Calculated properties

GFN1-xTB (tight binding) predicts that Ga6P5As (P3m1) has a mean atomic volume of 23 A^3/atom.

PBE gives Na2TaNbO6 (C2) a mean atomic volume of 14 A^3/atom.

r2SCAN gives In6Ga2Te7S (Amm2) (uniaxial strain ∥ [100]: +2%) a longest center-to-vertex distance in the S coordination polyhedron of 2.503 Å and a mean ε_trans of -0.514 %.

PBEsol gives Mg5ZnO6 (P31m) (pressurized to 10 GPa) (remark: without LO-TO splitting) a top zone-centre optical mode of 602 cm^-1.

PET-MAD-S 1.6 (machine-learned potential) predicts that InBAl2As4 (Pm) has a mean atomic volume of 22 A^3/atom.

PET-OMat-S (machine-learned potential) gives ZnTiO3 (Pm-3m) a mean atomic volume of 11 A^3/atom.

r2SCAN gives Sr2FeSb2O6 (I4/mmm) a largest on-site spin moment of 3.910 μ_B.

PBE gives Mn2Pd3Ag3 (I4mm) (uniaxial strain ∥ [001]: -0.75%) a unit cell dimension a of 4.009 Å, a c lattice constant of 15.98 Å, a theoretical density of 9.733 g/cm³, a mean nearest-neighbour distance of 2.768 Å, a d_min(Mn–first shell) of 2.715 Å and a longest center-to-vertex distance in the Mn coordination polyhedron of 2.969 Å.

PBEsol predicts that ZrMoO5 (I4mm) (remark: doubtful) has a conduction-band effective mass of 0.42 m_0.

r2SCAN gives BaPbHf2O6 (P4/mmm) a mean atomic volume of 14 A^3/atom.

r2SCAN gives HfZrTi2O8 (C222) a mean atomic volume of 13 A^3/atom.

PBEsol gives SnSi3O8 (C2) (uniaxial strain ∥ [010]: -1.5%) an energy relative to the unstrained structure of 0.612 meV per atom and a uniaxial stress (+ tensile, − compressive) of -0.431 GPa.

MEAM (force field) predicts that Mn2FeCo3Ni6 (Pmm2) (ε_biax = -0.8% in the (001) plane) has an energy relative to the unstrained structure of 1.130 meV per atom and an average in-plane stress (tensile positive) of -2.031 GPa.

PBEsol gives ZrN (P63/mmc) a mean atomic volume of 12 A^3/atom. In the lab, ZrN (Fm-3m) shows a volume of 11.99 Å³/atom (diffraction).

SevenNet-l3i5 (machine-learned potential) predicts that SnGeSb2Te5 (P1) (56% unlike-species pairs, P1 ordering) has a mean atomic volume of 33 A^3/atom.

PBEsol gives Pd2GeSi (Pmc21) ([001]–[100] shear strain: +3.6%) a density of states within about 0.2 eV of the Fermi energy of 0.284 states/eV per atom, an energy relative to the unstrained structure of 5.181 meV per atom and a shear stress τ of 3.023 GPa.